β-As4S4: calculated and measured properties

Volume. Measurements give 25.07 Å³/atom (diffraction), 25.08 Å³/atom (diffraction) and 25.38 Å³/atom (diffraction). Calculations give 23.26 Å³/atom with HSE06+D3.

Formation energy. Experiment gives -33.6 kJ/mol for AsS, or -0.174 eV per atom (formation enthalpy, at 298 K, by fluorine bomb calorimetry), -134.7 kJ/mol, or -0.1745 eV/atom (formation enthalpy, 298.15 K, fluorine bomb calorimetry) and -31 kJ/mol for AsS, or -0.161 eV/atom (formation enthalpy, β, 298.15 K). Calculations give -0.126 eV/atom with HSE06+D3.